First-principles data

rock salt NaF (at 3 gigapascals) was studied in GGA-PBE, where its directionally averaged hole effective mass (harmonic mean) equals 2.317 m_0.
InN ((0001)-plane biaxial strain: +3%) was studied in PET-MAD-S 1.6+D3(BJ) (machine-learned potential), where its strain energy equals 20.83 meV atom⁻¹ and its average in-plane stress (σxx + σyy)/2 (tensile > 0) equals 6.895 GPa.
Within GGA-PBEsol, AlVC2 (R-3m, No. 166) is found to have a calculated density of 4.676 g/cm3, an average distance from each atom to its closest neighbor of 2.073 angstrom, a lattice constant a of 2.931 angstrom, a unit-cell edge length c of 14.60 angstrom and an average V-site bond length (6 nearest neighbors) of 2.061 angstrom.
Within GGA-PBE, YCdGe (P63/mmc, No. 194) is found to have a cell volume per atom of 22.6 Å3/atom.
Within r²SCAN, LiI (P63mc, No. 186) is found to have a lattice constant a of 4.528 angstrom, a unit-cell edge length c of 7.369 angstrom, a calculated density of 3.397 g/cm3, an average distance from each atom to its closest neighbor of 2.769 angstrom, a minimum first-shell coordination distance d_min of I of 2.769 angstrom and a largest I–ligand distance in the first coordination shell of 2.773 angstrom. Measurements on LiI (Fm-3m) find a density of 4.08 g/cm³ (298 K, Eu-activated). Measurements on LiI (P63mc) find a = 4.514, c = 7.311 Å (film, X-ray diffraction).
CaCu5-type LaCu5 (P6/mmm, No. 191) was studied in AM05, where its formation energy from the elements equals -0.11 eV/atom. In the lab, it shows a formation enthalpy of -0.131 eV/atom (298 K).
Al4AsP3 (P-43m) was studied in PET-OMat-S+D3(BJ) (machine-learned potential), where its longitudinal wave velocity of the polycrystalline aggregate equals 7.251 km s⁻¹, its vt (polycrystal) equals 4.051 km s⁻¹ and its Debye temperature (elastic) equals 487.8 K.
Within PET-OMAD-S (machine-learned potential), Hf2TiC2N (P3m1, No. 156) (remark: without LO-TO splitting) is found to have a highest Γ-point phonon frequency of 663 1/cm.
Within GGA-PBEsol, Sc3AlN4 (I4/mmm, No. 139) is found to have a lattice constant a of 4.410 angstrom, a unit-cell edge length c of 8.705 angstrom, a calculated density of 4.274 g/cm3 and an average distance from each atom to its closest neighbor of 2.147 angstrom.
Within RPBE, hexagonal Ag2O is found to have a cell volume per atom of 15.6 Å3/atom. In experiments on Ag2O (Pn-3m), the volume is 17.98 Å³/atom (diffraction).
VZr2CN2 (I4mm, No. 107) was studied in GGA-PBE, where its net magnetic moment μ equals 0.20 Bohr magnetons per atom.
InScN2 (P3m1) was studied in GGA-PBEsol, where its static refractive index n(0) averaged over directions equals 2.632.
Within GGA-PBE, CdZnTe2 (R3m, No. 160) is found to have a directionally averaged hole effective mass (harmonic mean) of 0.153 m_0.
galena (PbS) (Fm-3m) (+1.5% biaxial strain in the (111) plane) was studied in PW91, where its cell volume per atom equals 27.3 Å3/atom. Experiment gives unstrained PbS (Fm-3m) a volume of 26.15 Å³/atom (diffraction).
LiPdAl2 (Fm-3m, No. 225) was studied in r²SCAN, where its cell volume per atom equals 14.0 Å3/atom. Experiment gives it a volume of 13.81 Å³/atom (diffraction).
Within HSE, CaMg2Bi2 (P-3m1, No. 164) is found to have a calculated lowest direct bandgap of 1.090 eV.
Ag (Fm-3m) (+0.75% biaxial strain in the (001) plane) was studied in CHGNet 0.3.0 (machine-learned potential), where its strain energy equals 0.365 meV atom⁻¹ and its average in-plane stress (σxx + σyy)/2 (tensile > 0) equals 0.423 GPa.
MgGeO2 (R-3m, No. 166) was studied in SevenNet-l3i5 (machine-learned potential), where its elastic tensor component C44 equals 54.28 GPa, its ν (Hill average) equals 0.360, its longitudinal wave velocity of the polycrystalline aggregate equals 7.509 km s⁻¹, its vt (polycrystal) equals 3.512 km s⁻¹ and its Debye temperature (elastic) equals 521.3 K.
Within PBEsol on HSE06 bands+SOC, zinc blende BeSe (F-43m, No. 216) is found to have an orientation-averaged electron mobility at 300 K of 563.1 cm² V⁻¹ s⁻¹, a directionally averaged electron mobility in the plane of the applied strain at T = 300 K of 563.1 cm² V⁻¹ s⁻¹, a cross-plane electron mobility (normal to the strained plane, 300 K) of 563.1 cm² V⁻¹ s⁻¹, an orientation-averaged mobility of holes at 300 K of 279.9 cm² V⁻¹ s⁻¹, a 300 K average hole mobility in the plane of the applied strain of 279.9 cm² V⁻¹ s⁻¹ and a μp normal to the strained plane at 300 K of 279.9 cm² V⁻¹ s⁻¹.
Within GGA-PBE, Ge2SiC (P-4m2, No. 115) is found to have a DOS near EF (about ±0.2 eV) of 0.066 states/eV per atom.
HfZr3Al2C2 (P3m1, No. 156) was studied in DFT-LDA, where its DOS near EF (about ±0.2 eV) equals 0.334 states/eV per atom.
Within GGA-PBEsol, TaMoN (P3m1, No. 156) (with the lattice vectors of HfMoN) is found to have a calculated band gap of 0.00 eV.
Within GW (G0W0 from PBE), rock salt AgBr (at 8 gigapascals) is found to have a calculated lowest direct bandgap of 4.168 eV. Experimentally, AgBr (phase not stated) at ambient pressure has a smallest direct gap of 4.44 eV (4.2 K, exciton peak plus binding energy, optical absorption).
Within DFT-LDA, InI (Cmcm, No. 63) (at 2 gigapascals) is found to have an electron effective mass of 0.14 m_0.
scheelite-type NaO4Re was studied in PET-OMAD-S (machine-learned potential), where its bulk modulus equals 28 GPa.
wurtzite BP ((11-20)-plane biaxial strain: -1.2%) was studied in PBEsol on HSE06 bands+SOC (remark: doubtful), where its orientation-averaged electron mobility at 300 K equals 2384 cm² V⁻¹ s⁻¹, its directionally averaged electron mobility in the plane of the applied strain at T = 300 K equals 2481 cm² V⁻¹ s⁻¹, its cross-plane electron mobility (normal to the strained plane, 300 K) equals 2190 cm² V⁻¹ s⁻¹, its orientation-averaged mobility of holes at 300 K equals 3418 cm² V⁻¹ s⁻¹ and its μp normal to the strained plane at 300 K equals 2431 cm² V⁻¹ s⁻¹. As measured, unstrained BP (zincblende, F-43m) has an electron mobility of 40 cm²/(V s) (300 K, approximate) and a hole mobility of 500 cm²/(V s) (300 K, heavy holes).
stishovite (SiO2) (P42/mnm, No. 136) (-1% strain applied along the [110] axis) was studied in GLLB-SC, where its calculated band gap equals 8.74 eV. In the lab, unstrained SiO2 (P42/mnm) shows an optical gap of 8.75 eV (single crystal, 290 K, optical absorption threshold).
Within PET-OMat-S (machine-learned potential), InAlP2 (P-4m2) (-2.4% uniaxial strain along [100]) is found to have a cell volume per atom of 23.2 Å3/atom.
Within GGA-PBEsol, HfSTe (F-43m, No. 216) is found to have a calculated density of 7.021 g/cm3, an average distance from each atom to its closest neighbor of 2.641 angstrom, a lattice constant a of 10.86 angstrom and an average Hf-site bond length (3 nearest neighbors) of 2.527 angstrom.
cubic BN ((001)-plane biaxial strain: -0.5%) was studied in MACE-MPA-0 (machine-learned potential), where its cell volume per atom equals 6.0 Å3/atom. In experiments on unstrained BN (F-43m), the volume is 5.91 Å³/atom (diffraction).
rock salt TiC ((001)-plane biaxial strain: +1.2%) was studied in GFN1-xTB (tight binding), where its strain energy equals 4.374 meV atom⁻¹ and its average in-plane stress (σxx + σyy)/2 (tensile > 0) equals 5.632 GPa.
Within r²SCAN, rosiaite-type PbSb2O6 is found to have a cell volume per atom of 14.7 Å3/atom. In the lab, it shows a volume of 14.54 Å³/atom (diffraction).